Calculated properties

Q: What does MACE-MPA-0+D3(BJ) (machine-learned potential) give for In8S3Se4Te [No. 156]?
A: The volume is 30 Å³/atom.

Q: What does GGA-PBEsol give for Ga2NSb [No. 156]?
A: The volume is 19 Å³/atom.

Task: estimate the PET-MAD-S 1.6 (machine-learned potential) result for Pt3NiAl4 [R3] (-1% uniaxial strain along [1-100]).
Answer: volume 14 Å³/atom

Task: estimate the MACE-MPA-0 (machine-learned potential) result for BrClK2 [No. 166] (under biaxial strain of -0.8% in the (0001) plane).
Answer: volume 35 Å³/atom

Task: estimate the MACE-MPA-0+D3(BJ) (machine-learned potential) result for Ga4SSe2Te [No. 156] (P3m1 chemical order, 12% hetero-pairs).
Answer: volume 25 Å³/atom

Q: What does GGA-PBE give for Ga3N2P [P3m1] (-1% biaxial strain in the (0001) plane)?
A: The volume is 15 Å³/atom.

Q: What does GGA-PBEsol give for AsIn4NP2 [No. 160]?
A: The volume is 23 Å³/atom.

Q: What does PET-OMAD-S (machine-learned potential) give for Mg2GeSiN4 [P21]?
A: The volume is 11 Å³/atom.

Q: What does GGA-PBE give for C2Ge2Si3Sn [No. 156]?
A: The volume is 17 Å³/atom.

Q: What does r2SCAN meta-GGA give for Ta3Nb2C5 (tantalum niobium carbide) [No. 12]?
A: The volume is 11 Å³/atom.

Task: estimate the GGA-PBEsol result for CoBC [P-6m2] (at 1.5 GPa).
Answer: volume 7 Å³/atom

Q: What does SevenNet-l3i5 (machine-learned potential) give for Cr3Si [Fm-3m]?
A: The volume is 12 Å³/atom.
Experimentally, Cr3Si (Pm-3n) has a volume of 11.81 Å³/atom (diffraction).